{"compound": "Be4Al5Mo3O16", "space_group": "Pm", "method": "r2SCAN", "calculated least direct gap [eV]": 2.32}
{"compound": "Bi3NF6", "space_group": "Pbcm", "system": "compare: mixture", "method": "RPBE", "volume in RPBE [Å³ per atom]": 17.71, "formation energy in RPBE [eV per atom]": -1.710}
{"compound": "LiNiCuSn", "space_group": "#216", "method": "r2SCAN", "formation energy [eV per atom]": -0.2}
{"compound": "K4BeAs2", "space_group": "#166", "method": "HSE06", "formation energy [eV per atom]": -0.5}
{"compound": "Na2CuAs (100)", "space_group": "#63", "method": "r2SCAN", "ionization energy [eV]": 2.4}
{"compound": "Cu3PdTe2I3", "space_group": "#156", "method": "HSE06", "calculated band gap [eV]": 0.4}
{"compound": "rhombohedral perovskite cesium germanium triiodide", "measured": "band gap = 1.74 eV (300 K, band-edge photoluminescence peak)", "method": "HSE06", "calculated least direct gap [eV]": 1.09}
{"compound": "iron oxychloride", "space_group": "#84", "method": "r2SCAN+rVV10", "largest atomic moment [μB]": 3.58, "magnetisation [T]": 0.00, "lead of parallel spins over the best other order [meV per magnetic atom]": -325.2}
{"compound": "BeHfN2", "space_group": "I-42d", "method": "r2SCAN+rVV10", "magnetic moment [μB per atom]": 0.0}
{"compound": "Ca2Eu2Sb2O", "space_group": "#139", "method": "r2SCAN+rVV10", "remark": "the magnetic order is undecided", "magnetic moment [μB per atom]": 2.0}
{"compound": "La2MnFeSi4", "space_group": "#38", "method": "r2SCAN", "remark": "the magnetic order is undecided", "largest atomic moment [μB]": 3.30, "magnetisation [T]": 0.44, "size of the spin polarisation at Fermi level [%]": 19, "lead of parallel spins over the best other order [meV per magnetic atom]": 0.0}
{"compound": "Li2Ni3RuO8", "space_group": "P1", "method": "r2SCAN+U", "volume [Å³ per atom]": 10}
{"compound": "LiFePdF6", "space_group": "#149", "method": "r2SCAN+U", "largest atomic moment [μB]": 4.09, "magnetisation [T]": 0.00, "lead of parallel spins over the best other order [meV per magnetic atom]": -2}
{"compound": "KLaTe2", "space_group": "R-3m", "method": "DD-r2SCANH with spin-orbit coupling", "calculated band gap [eV]": 2.5}
{"compound": "Mg2Hf2CuP4", "space_group": "P-6m2", "method": "r2SCAN", "magnetic moment [μB per atom]": 0.0}
{"compound": "potassium hexaiodorhenate", "space_group": "#225", "method": "r2SCAN+rVV10", "formation energy [eV per atom]": -0.8}
{"compound": "CsUTaS6", "space_group": "Cmme", "method": "r2SCAN", "density [g/cm³]": 3.57, "energy above competing phases [meV/atom]": 257, "cohesive energy [eV/atom]": 4.68}
{"compound": "PrLuO3", "space_group": "#63", "system": "gap: HSE06, wavelength: 589, thickness: 500", "method": "an independent-particle absorption spectrum (PBE, shifted to HSE06's gap)", "Abbe number": 34.4}
{"compound": "Cs2MnO3", "space_group": "#63", "method": "r2SCAN+U", "density [g/cm³]": 4.53}
{"compound": "lead(II) hydroxide", "space_group": "#41", "method": "HSE06", "calculated band gap [eV]": 3.8}
{"compound": "delafossite SmCuO2", "method": "HSE06", "remark": "4f levels left out", "calculated least direct gap [eV]": 3.93}
{"compound": "AgNiF3", "space_group": "Pnma", "method": "PBE", "density [g/cm³]": 5.86, "energy above competing phases [meV/atom]": -7, "cohesive energy [eV/atom]": 3.56}
{"compound": "Na5LiSi2O7", "space_group": "P-1", "method": "HSE06", "calculated band gap [eV]": 5.5}
{"compound": "lutetium oxychloride", "space_group": "#166", "method": "an optimally tuned hybrid with spin-orbit coupling", "calculated band gap [eV]": 7.9}
{"compound": "LiEuSb", "space_group": "#62", "method": "r2SCAN+rVV10", "magnetic moment [μB per atom]": 2.3}
{"compound": "Mn4Ni3Cu3Be2", "space_group": "#187", "method": "r2SCAN", "density [g/cm³]": 7.16, "cohesive energy [eV/atom]": 4.03, "states at Fermi level [per eV per atom]": 0.54}
{"compound": "Bi2CoMnO6", "space_group": "R3", "method": "HSE06", "calculated least direct gap [eV]": 2.35, "density [g/cm³]": 8.67}
{"compound": "aluminium phosphate", "space_group": "#9", "measured": "AlPO4 (P3221): volume = 12.88 Å³/atom (298 K, diffraction)", "method": "r2SCAN", "volume [Å³ per atom]": 16}
{"compound": "Th(SO4)(SeO4)", "space_group": "I-4m2", "method": "r2SCAN", "volume [Å³ per atom]": 14}
{"compound": "Mg(OH)2·2H2O", "space_group": "I-4m2", "method": "r2SCAN+D3", "magnetic moment [μB per atom]": 0.0}
{"compound": "CsRbNaSb", "space_group": "#164", "method": "HSEsol", "formation energy [eV per atom]": -0.5}
{"compound": "MnP2O7", "space_group": "C2/m", "method": "r2SCAN+U", "volume [Å³ per atom]": 15}